Calculated properties

Pa3Np in Pm-3m by DFT-PBE → mean atomic volume 24.4 Å^3/atom
ThSn2O4 in I4/mmm by vdW-DF-cx → mean atomic volume 16.3 Å^3/atom
AlGeAsO6 in P312, #149 by DFT-r2SCAN → mean atomic volume 9.1 Å^3/atom
Sm2O3 in C2/m by DFT-r2SCAN → mean atomic volume 15.0 Å^3/atom [experiment: volume = 14.97 Å³/atom (diffraction)]